Calculated properties

TM gives Sr2FeZnO6 (space group Fm-3m) (at 9 GPa) a cell volume per atom of 11.1 Å3/atom.

MACE-MPA-0 (machine-learned potential) gives Sn3In2Ni3 (space group R-3m) a compression modulus of 71 GPa.

WC predicts that CuBiBaTe3 (space group Cmcm) (on the lattice of BaYCuTe3) has a computed min. direct gap of 0.907 eV.

rev-vdW-DF2 gives Ga2SSe2 (space group P-3m1) a compression modulus of 33 GPa.

PBEsol gives Mn2AlB2 MAB phase (space group Cmmm) (spins 120° spiral) a DOS near EF (about ±0.4 eV) of 0.630 states/eV per atom, a maximum site-projected spin moment of 0.000 μB and an energy relative to the ferromagnetically initialized state of 4.408 meV per Mn atom. In the lab, Mn2AlB2 (Cmmm) shows an ordered moment of 0.71 μB (for Mn, 1.6 K, neutron powder diffraction).

PET-OMat-S (machine-learned potential) gives Mg6S3SeTe2 (space group Cm) an E_form of -1.17 eV atom⁻¹.

HISS gives Ni3CoFe2Re4 (space group P4mm) a computed energy band gap of 0.00 eV.

WC predicts that Ba2SnTiO6 (space group P4/mmm) (started as Pmm2) has a ΔE relative to P4/mmm of 0.00 meV atom⁻¹.